Simulation summary

With SevenNet-0 (machine-learned potential), we obtain for Sn₂Zn₃As₂O₂ (space group I4/mmm) an atomic volume of 18 Å3/atom.
With LDA, we obtain for ordered In₀.₂₅Al₀.₇₅Sb (space group P4̄m2) (constrained to the GaAl₃Sb₄ lattice) a mean NN distance of 2.632 angstrom and a mean In-site bond distance (CN = 4) of 2.729 angstrom.
Calculations on HfMoTiN₃ (space group P3m1) with PBEsol yield an atomic volume of 10 Å3/atom.
Calculations on Ga2AlPAs2 (space group Imm2) with PBE yield an atomic volume of 23 Å3/atom.
Calculations on HfSi₃C₃Sn (space group Cm) with PBEsol yield an atomic volume of 14 Å3/atom.
With GFN1-xTB (tight binding), we obtain for GaAs (space group P6₃/mmc) a G_VRH of 15.26 GPa, a Hill-averaged Young's modulus of 42.47 GPa, a total energy per atom referenced to the zinc-blende (B3) structure of 255.2 meV atom⁻¹, a Poisson's ratio from the Hill-averaged bulk and shear moduli of 0.392, a v_L (polycrystal) of 3.756 km/s and a v_t (polycrystal) of 1.586 km/s. As measured, GaAs (F-43m) has a shear modulus of 46.6 GPa, a Young's modulus of 116 GPa, a Poisson's ratio of 0.24, a longitudinal speed of sound of 5.12 km/s and a transverse speed of sound of 3.35 km/s (single crystal, 300 K, piezoelectrically active shear mode).
With PET-MAD-S 1.6 (machine-learned potential), we obtain for B2 RuAl a v_L (polycrystal) of 6.546 km/s, a v_t (polycrystal) of 3.666 km/s and a Debye temperature derived from elastic moduli of 513.5 K.
Calculations on a sheet of GaSe (under an in-plane biaxial strain of +0.75%) with PET-OMat-S (machine-learned potential) (remark: without LO-TO splitting) yield a top zone-centre optical mode of 288 cm-1.
Calculations on cubic SrZrO₃ (space group Pm3̄m) with r2SCAN yield an atomic volume of 14 Å3/atom. In experiments on SrZrO3 (Pnma), the volume is 13.79 Å³/atom (diffraction).
Calculations on Sc₃Al₂InN₆ (space group P31m) with rev-vdW-DF2 yield an average electron effective mass of 0.31 m_e.
Calculations on ZrMoN₂ (space group P3̄m1) (under biaxial strain of +1% in the (112̄0) plane) with PET-MAD-S 1.6 (machine-learned potential) yield a ΔE vs. the undeformed cell of 3.371 meV atom⁻¹ and an average in-plane normal stress (+ tensile, − compressive) of 4.907 GPa.
Calculations on antifluorite Mg₂Sn (space group Fm3̄m) with PW91 yield a lowest optical-branch frequency at the BZ center (negative for an imaginary mode) of 181.9 cm-1.